compound, space group, case, experimental value, functional, result
α-Bi2O3, P21/c, -, Debye temperature = 316 K (α), BEEF-vdW, P-wave velocity 3.01 km s⁻¹; transverse acoustic velocity 1.76 km s⁻¹; Debye temperature T_D 219 K
AlV4S8, F-43m, -, -, MS2, average volume per atom 18.2 A^3/atom
tetragonal thallium indium ditelluride, I4/mcm, at the r2SCAN+rVV10 geometry, -, G0W0@PBE, calculated lowest direct bandgap 1.22 eV
LuCo3B2, P6/mmm, -, "a = 4.959, c = 3.035 Å (298 K)", PBEsol, cell length a 4.890 Å; unit-cell edge length c 2.978 Å
trigonal Ba5Nb4O15, P-3m1, -, -, r2SCANh, clamped-ion dielectric permittivity ε(∞) 4.42
Na3Sn2ClF6, R-3c, -, -, r2SCAN+D4, average volume per atom 16.7 A^3/atom
cubic EuRu4Sb12, Im-3, -, "Debye temperature = 262 K (filled skutterudite, single crystal, calorimetric, with separate Einstein mode)", r2SCAN0, Debye temperature T_D 325 K
stibnite Sb2S3, Pnma, -, Debye temperature = 310 K (orthorhombic), r2SCAN0, Debye temperature T_D 192 K
tetragonal Gd2CuO4 (gadolinium cuprate), I4/mmm, -, volume = 12.75 Å³/atom (diffraction), HSE06+D3, average volume per atom 12.4 A^3/atom
orthorhombic perovskite samarium scandate, -, -, volume = 12.70 Å³/atom (diffraction), HSE06+D3, average volume per atom 12.3 A^3/atom
monoclinic K3Ta2AsS11, Cc, -, "volume = 24.22 Å³/atom (100 K, diffraction)", vdW-DF-cx, average volume per atom 24.1 A^3/atom
Li4GeS4, Pnma, on the r2SCAN structure, band gap = 4.13 eV (orthorhombic), G0W0@HSE06, calculated lowest direct bandgap 4.83 eV